Simulation summary

Formula	Symmetry	System	Theory	Remark	Result	expt.
MnP-type platinum silicide	-	(100) in-plane biaxial strain of +3%, no out-of-plane cell relaxation	PBEsol	-	density of states within about 0.2 eV of the Fermi level 0.252 states/eV per atom; energy relative to the unstrained cell 33.90 meV/atom; mean in-plane stress, positive in tension 11.26 GPa	-
wurtzite zinc sulphide	P6$_3$mc	biaxial ε$_∥$ = +2%, (0001) plane	r²SCAN	-	lattice constant a 3.879 Å; lattice constant c 6.175 Å; density 4.021 g/cm³; mean distance to the nearest neighbour 2.343 Å; shortest distance from Zn to its first shell of neighbours 2.343 Å; longest distance from Zn to its first shell of neighbours 2.360 Å	unstrained ZnS (wurtzite 2H, P63mc): density 4.09 g/cm³ (X-ray density); unstrained ZnS (wurtzite, P63mc): a = 3.81, c = 6.23 Å
α-cristobalite SiO2	P41212	-	r²SCAN	-	formation energy -3.1 eV/atom	formation enthalpy -907.8 kJ/mol (alpha cristobalite, 298 K)
tetragonal Fe3 Mn1 Ni12	P4/mmm	biaxial ε$_∥$ = -0.8%, (001) plane	PBEsol	-	volume 11 Å³/atom	-
rhombohedral Al2 Bi1 La1 O6	R32	biaxial ε$_∥$ = -4.5%, (0001) plane	PBE	-	energy relative to the unstrained cell 64.61 meV/atom; mean in-plane stress, positive in tension -21.82 GPa	-
orthorhombic Al2 Mo3 Nb3	Pmm2	uniaxial strain ε = +0.8% along [100]	PET-MAD-S 1.6 (machine-learned potential)	-	volume 16 Å³/atom	-
tetragonal Ba2 O6 Sn1 Ti1	P4/mmm	biaxial ε$_∥$ = -1.5%, (001) plane	HSE06	-	theoretical band gap 3.7 eV	-
wurtzite magnesium oxide	-	uniaxial strain ε = +1.6% along [0001]	PBE	doubtful; without LO-TO splitting	highest zone-center phonon frequency 518 cm-1	unstrained MgO (rocksalt, Fm-3m): highest zone-centre phonon 396 cm⁻¹ (single crystal, 300 K, infrared spectroscopic ellipsometry)
Pb1 S2 Sn1	-	sheet, +0.75% equibiaxial in-plane strain	PBE	-	mean distance to the nearest neighbour 2.637 Å; height between the outermost atoms 2.809 Å; shortest distance from Sn to its first shell of neighbours 2.607 Å; longest distance from Sn to its first shell of neighbours 2.772 Å	-
orthorhombic Ba2 Bi2 Zn1	Ibam	-	PET-OMat-S (machine-learned potential)	-	volume 39 Å³/atom	volume 36.96 Å³/atom (200 K, diffraction)
monoclinic In1 O7 Sc1 Si2	C2	-	MACE-MPA-0 (machine-learned potential)	-	bulk modulus 150 GPa	-
fcc copper	-	uniaxial strain ε = +1.6% along [111]	PBEsol	-	density of states within about 0.2 eV of the Fermi level 0.299 states/eV per atom; mean Fermi velocity 10.85 10⁵ m/s; energy relative to the unstrained cell 1.160 meV/atom	-
rhombohedral Al4 Ga3 P7	R3m	R3m atomic arrangement with 14% mixed pairs	r²SCAN	-	volume 20 Å³/atom	-
osbornite (titanium nitride)	-	+2% uniaxial deformation along [001], cell otherwise fixed	MEAM (force field)	without LO-TO splitting	highest zone-center phonon frequency 551 cm-1	-
orthorhombic BTO	Amm2	biaxial ε$_∥$ = -1%, (010) plane	PBE	-	energy relative to the unstrained cell 2.436 meV/atom; mean in-plane stress, positive in tension -2.916 GPa	-
rhombohedral Al5 As2 P3	R3m	-	PBE	-	formation energy -0.6 eV/atom	-